Computed values

| Crystal | Symmetry | Case | expt. | Functional | Remark | Result |
|---|---|---|---|---|---|---|
| trigonal GeSi2 | P-3m1, #164 | ε_biax = -1.5% in the (0001) plane | - | PET-OMat-S (machine-learned potential) | - | mean phonon thermal conductivity κph at a temperature of 300 K 67.22 W/m-K; lattice contribution to the thermal conductivity normal to the c axis at room temperature 74.68 W/m-K; κL along the c axis at room temperature 52.29 W/m-K; mean κ_lat of the monoisotopic crystal at room temperature 77.47 W/m-K |
| HgTe | F-43m | +0.5% biaxial strain in the (110) plane | unstrained HgTe (F-43m): thermal conductivity = 2.1 W/(m K) (293 K) | GGA-PBEsol | doubtful | mean phonon thermal conductivity κph at a temperature of 300 K 2.280 W/m-K; mean κ_lat of the monoisotopic crystal at room temperature 2.290 W/m-K |
| tetragonal Al2GaAs2Sb | I-4m2, #119 | 6 GPa | - | r²SCAN | - | mean phonon thermal conductivity κph at a temperature of 300 K 34.35 W/m-K; lattice contribution to the thermal conductivity normal to the c axis at room temperature 38.04 W/m-K; mean κ_lat of the monoisotopic crystal at room temperature 34.88 W/m-K |
| 4H-SnS2 | P63mc | - | SnS2 (P-3m1): thermal conductivity = 3.45 W/(m K) (nanostructure, 16 nm, in the basal plane, 295 K, microfabricated thermoelectric measurement platform) | PET-OMAD-S+D3(BJ) (machine-learned potential) | - | mean phonon thermal conductivity κph at a temperature of 300 K 10.03 W/m-K; lattice contribution to the thermal conductivity normal to the c axis at room temperature 13.95 W/m-K; κL along the c axis at room temperature 2.198 W/m-K; mean κ_lat of the monoisotopic crystal at room temperature 10.31 W/m-K |
| tetragonal MgCaTe2 | P-4m2, #115 | - | - | PET-OMat-S (machine-learned potential) | - | mean phonon thermal conductivity κph at a temperature of 300 K 3.086 W/m-K; lattice contribution to the thermal conductivity normal to the c axis at room temperature 3.671 W/m-K; κL along the c axis at room temperature 1.914 W/m-K; mean κ_lat of the monoisotopic crystal at room temperature 3.144 W/m-K |
| monoclinic hafnium dioxide | P21/c, #14 | ε_biax = +1% in the (010) plane | unstrained HfO2 (monoclinic, P21/c): thermal conductivity = 1.14 W/(m K) | PET-OMat-S (machine-learned potential) | - | mean phonon thermal conductivity κph at a temperature of 300 K 8.625 W/m-K; mean κ_lat of the monoisotopic crystal at room temperature 8.649 W/m-K |
| trigonal ordered MgSe0.5Te0.5 | P3m1, #156 | shear strain of +4.5% between the [0001] and [1-100] directions | - | PET-MAD-S 1.6 (machine-learned potential) | - | mean phonon thermal conductivity κph at a temperature of 300 K 11.17 W/m-K; lattice contribution to the thermal conductivity normal to the c axis at room temperature 11.75 W/m-K; κL along the c axis at room temperature 10.01 W/m-K; mean κ_lat of the monoisotopic crystal at room temperature 11.83 W/m-K |
| orthorhombic Cd2MgSe2Te | Imm2, #44 | - | - | PET-OMat-S (machine-learned potential) | - | mean phonon thermal conductivity κph at a temperature of 300 K 5.002 W/m-K; mean κ_lat of the monoisotopic crystal at room temperature 5.112 W/m-K |